First-principles data

Compound; Symmetry; Case; expt.; Method; Remark; Result
WMo3N4; P6_3mc; +2% (0001) biaxial strain, out-of-plane dimension fixed; -; DFT (PBEsol); -; "density of states N(E) averaged over approximately E_F ± 0.4 eV 0.401 states/eV per atom; E(ε) − E(0) 18.70 meV/atom; avg. in-plane stress (+ = tension) 14.27 GPa"
HfTi4V2N7; R3m; -; -; DFT (PBEsol); doubtful: it includes the strain energy of another functional's geometry; ΔE_f -1.70 eV/atom
SnSe2; I-42d; -; SnSe2 (P-3m1): volume = 25.74 Å³/atom (diffraction); DFT (r2SCAN); -; V/N 32.4 Å³ per atom
Ca2FeO3Cl; -; 2D form, biaxial in-plane strain ε = +1%; -; PW91; -; calculated VBM–CBM gap 0.00 eV